Simulation summary

[DFT (PBE)] ordered Sc0.6In0.4N (R-3m): formation energy = -1.0 eV per atom
[HSE03] InGa3PAs3 (Pmm2), +3% strain applied along the [010] axis: calculated smallest direct gap = 0.643 eV
[DFT (PBE)] TiNbSi4 (F222): density of states within about 0.2 eV of the Fermi level = 0.253 states/eV per atom
[DFT (PBEsol)] HgZn3S3Te (Cm), +1.5% strain applied along the [001] axis: energy relative to the unstrained cell = 0.906 meV/atom, uniaxial stress, positive in tension = 0.864 GPa
[DFT (PBEsol)] ordered In0.75Al0.25P (R3m), biaxially strained by +2% in the (0001) plane: energy relative to the unstrained cell = 8.538 meV/atom, mean in-plane stress, positive in tension = 2.789 GPa
[MACE-MPA-0 (machine-learned potential)] Cu2CdGeO4 (P-3m1) (remark: without LO-TO splitting): highest zone-center phonon = 628 cm⁻¹
[DFT-LDA] ordered Ti0.5Hf0.5O2 (Cmmm), biaxially strained by +1.6% in the (001) plane: electron effective mass = 0.89 electron masses
[DFT (r2SCAN)] HfNbTi2Si4 (Pmmm): formation energy = -0.5 eV per atom
[DFT (PBE)] CdZn4S5 (I-4m2), +3% biaxial strain in the (110) plane, other dimensions held: calculated band gap = 1.4 eV; vs experimental value: CdZn4S5 (alloy, F-43m): band gap 3.25 eV (film, 190 nm, optical absorption)
[HSE06@PBE] ordered Ba0.5Ca0.5F2 (P4/mmm): calculated band gap = 8.3 eV
[DFT-LDA] Nb2MoWS8, freestanding sheet, +1% in-plane biaxial strain: work function = 6.1 eV
[DFT (PBEsol)] CdZn3S2Te2 (Cmm2), +1% strain applied along the [001] axis: calculated band gap = 0.6 eV